Calculated properties

Compound & Symmetry & System & Method & Remark & Computed VBM–CBM gap [eV] & experimental value \\
\hline
Bi2O2Te & I4/mmm & +3% uniaxial strain along [001] & HSE03 & - & 0.00 & - \\
CsRbInGaO$_4$ & I$\bar{4}$, tetragonal & P = 9 GPa & DFT (PBEsol) & - & 2.58 & - \\
Zr2HfN & Immm & - & hybrid DFT (HSE06) & - & 0.00 & - \\
Mg4CdTe5 & R3m & - & DFT (LDA) & - & 1.61 & - \\
Pb$_4$Zn$_2$SeTe$_5$ & P3m1, trigonal & - & DFT (LDA) & - & 0.00 & - \\
CaCdO$_2$ & P4/mmm, tetragonal & - & PBE0-1/3 & - & 3.17 & Cd0.5Ca0.5O (alloy, Fm-3m): optical gap = 2.83 eV \\
BiAuTe$_2$ & R$\bar{3}$m, rhombohedral & - & evGW@r2SCAN & - & 1.10 & - \\
lanthanum oxyselenide & I4/mmm, tetragonal & (001) biaxial strain, ε = +1% & DD-RSH-CAM & - & 3.80 & - \\
Hf$_4$Sn$_2$Bi$_5$Sb & Fmm2, orthorhombic & - & HSE03 & - & 0.00 & - \\
Ba$_2$GeI$_6$ & R$\bar{3}$m, rhombohedral & - & DSH & doubtful: the k-mesh, or the interpolation on it, may be too coarse & 3.50 & - \\
MgHgTe$_2$ & P$\bar{4}$m2, tetragonal & (001) biaxial strain, ε = -0.5% & B3LYP+SOC & - & 1.23 & - \\
ZrTaMoSi$_6$ & P2, monoclinic & - & hybrid DFT (HSE06) & - & 0.00 & - \\
Pb$_2$SnZnSe$_4$ & Pm, monoclinic & - & hybrid DFT (HSE06) & - & 1.61 & - \\
anti-CdI2-type dititanium monoxide & P$\bar{3}$m1, trigonal & uniaxial [1$\bar{1}$00] strain of +2%, laterally clamped & GFN1-xTB (tight binding) & - & 0.00 & - \\
GaAl$_3$SbAs$_3$ & P3m1, trigonal & - & hybrid DFT (HSE06) & - & 0.71 & - \\
AsTe$_2$ & C2/m, monoclinic & +3% [001]/[010] shear strain & DFT (PBEsol) & - & 0.00 & - \\